Calculated properties

According to DFT (PBEsol), a B substitutional on C (BC) in Ge2SiC (#25) (1 in 8) has a density of states within about 0.4 eV of the Fermi energy of 0.203 states/eV per atom.

At the GLLB-SC level, a two-dimensional crystal of ordered GeS0.5Se0.5 (#6) (2 layers) shows an electron band mass of 0.26 m_e.

At the DFT (PBE) level, the (100) surface of GaAl3N4 (Pmn21) (6.3 Å film) shows an ionization energy of 5.9 eV.

In experiments on AlSb (phase not stated), the ionisation energy is 5.22 eV (photothreshold). At the WC level, the (11-20) facet of wurtzite AlSb (6.5 Å film) shows an ionization energy of 4.9 eV.

According to optB86b-vdW, a two-dimensional crystal of SnSb2S2Te2 (under -0.5% of biaxial strain in its plane) (remark: doubtful) has an EA of 4.1 eV.

At the DFT (PBEsol) level, a Sn substitutional on Mn (SnMn) in β-MnO2 (#136) (1 in 8) shows a substitution energy E_sub of 1.0 eV.

At the DFT (PBE) level, the (001) facet of ZrNi4As2 (#136) (9.3 Å film) shows a density of states within about 0.2 eV of the Fermi energy of 0.824 states/eV per atom.

When TiNiSn (F-43m) is measured, a = 5.93 Å (half-Heusler, MgAgAs type). According to DFT (PBEsol), half-Heusler TiNiSn (#216) has an a-axis length of 5.869 Å.

According to PET-MAD-S 1.6 (machine-learned potential), a neutral Cu-on-As antisite defect (CuAs) in lautite (CuAsS) (24-atom cell, from the pure elements) has a defect formation enthalpy ΔHf of 0.7 eV.

According to DFT-LDA, SiC (#194) has a density of states within about 0.2 eV of the Fermi energy of 0.119 states/eV per atom.

At the SevenNet-l3i5 (machine-learned potential) level, a neutral vacancy on the O sublattice (VO) (site 1 of 2) in BaZrO3 (#65) (under +1.2% of biaxial strain in the (110) plane, 30-atom cell, from the pure elements) shows a defect formation enthalpy ΔHf of 6.4 eV.

According to DFT-LDA, the (001) facet of perovskite MgGeO3 (5.0 Å film) has an EA of 4.2 eV.

In the lab, SrTiO3 (Pm-3m) shows a volume of 11.91 Å³/atom (diffraction). At the WC level, cubic SrTiO3 shows a mean atomic volume of 12 Å^3/atom.

According to DFT (PBEsol), the (101) facet of ZrO2 (#137) (8.8 Å film) has an ionization energy of 6.8 eV.

When RbLiO (Pnma) is measured, the volume is 17.11 Å³/atom (diffraction). At the SevenNet-0 (machine-learned potential) level, RbLiO (#62) shows a mean atomic volume of 18 Å^3/atom.

According to DFT (PBE), the (111) facet of Ti (#225) (4.7 Å film) has an average nearest-neighbor distance of 2.671 Å, a vertical distance between the film's topmost and bottommost nuclei of 2.079 Å and a shortest interatomic distance d_min of 2.671 Å.

According to RPBE, TiVO4 (#65) has a net spin moment of 0.2 μB/atom.

Measurements on CuI (F-43m) find a volume of 29.08 Å³/atom (diffraction). At the PBE+D3(BJ) level, CuI (P4/nmm) shows a mean atomic volume of 25 Å^3/atom.

At the DFT (PBEsol) level, the (110) facet of Mn2Fe2Co (#12) (11.1 Å film) shows a net spin moment of 1.8 μB/atom.

At the DFT (PBEsol) level, the (11-20) surface of InYAl2N4 (P3m1) (5.1 Å film) (remark: doubtful: it includes the strain energy of another functional's geometry) shows a specific surface energy of 1.4 J/m².

According to r2SCAN meta-GGA, the (001) facet of Cu2S (#96) (13.0 Å film) has a specific surface energy of 0.5 J/m².

At the DFT (PBEsol) level, a neutral vacancy on the In sublattice (VIn) in TlInS2-II (28-atom cell, from the pure elements) shows a defect formation enthalpy ΔHf of 4.1 eV.

At the r²SCAN+SOC level, Na3Sn (#139) shows a density of states within about 0.2 eV of the Fermi energy of 0.301 states/eV per atom and an average Fermi velocity of 7.264 10⁵ m/s.

According to vdW-DF-cx, a two-dimensional crystal of PbSiCSn (#25) (1 layer) (remark: doubtful) has a vacuum work function of 4.3 eV.